| formula | space group | theory | atomic volume [Å³ per atom] | experimental value |
|---|---|---|---|---|
| BMo₂O₁₂Sb₃ | P1, no. 1 | DFT-r2SCAN | 15.2 | - |
| PbHSCl | C2/m | r2SCAN+rVV10 | 22.2 | - |
| BaIr₂P₂ (barium iridium phosphide) | I4/mmm, no. 139 | DFT-r2SCAN | 20.0 | volume 19.58 Å³/atom (diffraction) |
| LaBi2O4Cl | P4/mmm | DFT-r2SCAN | 17.9 | - |
| potassium metaborate | Fd3̄m, no. 227 | DFT-r2SCAN | 10.1 | KBO2 (R-3c): volume 14.37 Å³/atom (diffraction) |
| lanthanum aluminum oxide | Imma, no. 74 | DFT-r2SCAN | 10.9 | LaAlO3 (Pm-3m): volume 11.11 Å³/atom (diffraction) |
| RbMoO3 | Pm-3m | DFT-r2SCAN | 12.5 | - |
| NaCaAs (sodium calcium arsenide) | P4/nmm, no. 129 | r2SCAN+rVV10 | 24.2 | - |
| Li₃PtSi (lithium platinum silicide) | P6₃/mmc, no. 194 | DFT-r2SCAN | 15.1 | - |
| Tl3CuO2 | C2/c | BEEF-vdW | 24.6 | - |
| Br₇Nb₃Se | P3m1, no. 156 | r2SCAN+D4 | 26.3 | - |
| SbSnTe | P3̄m1, no. 164 | DFT-PBEsol | 31.0 | - |
| NbOI2 | C2 | r2SCAN+D4 | 27.7 | - |
| I₂Pb₂Te | P3m1, no. 156 | vdW-DF3-opt2 | 39.0 | - |
| BaCu2SeS | P4/nmm | DFT-r2SCAN | 20.3 | - |
| cesium bisulfide | P4/nmm, no. 129 | DFT-r2SCAN | 26.8 | - |